Computed values

With r²SCAN, averaged at 300 K, we obtain for ellisite (Tl$_3$AsS$_3$) an average hole effective mass of 1.08 m0.
With r²SCAN+rVV10, for the best-conducting or the mean polarisation, we obtain for indium tin tantalum sulfide (InSn$_5$Ta$_2$S$_4$) [P$\bar{6}$m2] (remark: above a zero of ε1 at 1.19 eV that is too damped to count) a first plasmon energy E$_p$ (best-conducting or mean polarisation) of 4.95 eV.
Calculations on BC2N [Amm2] with an independent-particle absorption spectrum (r²SCAN+rVV10, shifted to HSE06's gap) yield a birefringence (λ = 589 nm) of 3.267 and a calculated absorption onset offset E$_{onset}$ − E$_g$ of 0.27 eV.
Calculations on platinum palladium silicide (Pt$_2$PdSi) [Cmcm] with DFT-r2SCAN yield an average volume per atom of 14.8 Å³/atom.
Calculations on vanadium gold aluminum carbide (V$_4$AuAlC$_2$) [P$\bar{6}$m2] with phonons alone in PBEsol, at 300 K yield an electron mean free path λ (300 K) of 8.8 nm.
Calculations on vanadium tungsten oxide (V$_4$WO$_{13}$) [Pm] with DFT-r2SCAN yield an average volume per atom of 12.8 Å³/atom.
Calculations on titanium oxide (Ti$_4$O$_7$) [C2/m] with r²SCAN+rVV10 yield a net magnetic moment μ of 0.00 μB per atom.
With r²SCAN+rVV10, we obtain for Pb$_2$SeBr$_2$ [P$\bar{3}$m1] an effective mass of electrons of 0.33 m0.
With DFT-r2SCAN, we obtain for BaPdAl2 [Cmcm] a width of the spectral range with hyperbolic behavior of 0.00 eV, a CIELAB chroma C*$_{ab}$ of 8, a lightness in CIE L*a*b* colour space of 72, a redness (a*) of 2, a b* of 8 and a lowest principal plasma energy of 2.86 eV.
With r²SCAN+rVV10, we obtain for intermetallic NaZnBi [P4/nmm] a calculated VBM–CBM gap of 0.00 eV.
Experiment gives ZnAs2 (P21/c) a formation enthalpy of -73.61 kJ/mol (emf of a molten-salt cell). With DFT-HSE06, we obtain for zinc arsenide (ZnAs$_2$) [P2$_1$/c] a formation energy from the elements of -0.23 eV per atom.
With the Bethe-Salpeter equation (on r²SCAN's bands), we obtain for sodium tin oxide (Na$_2$SnO$_2$) [P2$_1$2$_1$2$_1$] (gap: G0W0) a lowest singlet exciton binding energy from the Bethe–Salpeter equation of 0.604 eV, an E(first bright exciton) − E(S$_1$) of 0.000 meV, an energy of the first non-dark singlet exciton relative to the lowest singlet of 0.000 meV, a total oscillator strength density of the lowest-lying bright exciton of 2.81 per nm³, an oscillator strength of the first bright exciton along its strongest polarization direction of 8.4 per nm³ and an energy of the lowest singlet exciton relative to the lowest triplet of 573.6 meV.
Calculations on AgSn$_5$As$_3$P [R3m] with a learned potential, on a structure that the potential relaxed and DFT didn't yield an equilibrium volume V$_0$ from ML force field relaxation only (no DFT relaxation) of 22.95 Å³/atom, an E$_f$ (MLIP energy and geometry, not DFT-relaxed) of -0.030 eV per atom and a MLIP energy above competing phases (MLIP-relaxed structure, no DFT relaxation) of 53 meV/atom.
As measured, ZrC (Fm-3m) has a density of 6.73 g/cm³ (cubic, 293 K) and a cohesive energy of 360 kcal/mol. Calculations on rock-salt ZrC with DFT-r2SCAN yield a crystallographic density D$_x$ of 6.56 g cm⁻³, an energy relative to competing phases of -65 meV/atom, an atomisation energy per atom of 7.65 eV per atom and a DOS(E$_F$) of 0.13 per eV per atom.
Calculations on lithium lutetium oxide (LiLuO$_2$) [R$\bar{3}$m] with DFT-HSE06 yield an average volume per atom of 11.6 Å³/atom.
Calculations on AgPbSI [P3m1] with DFT-r2SCAN yield an average volume per atom of 30.2 Å³/atom.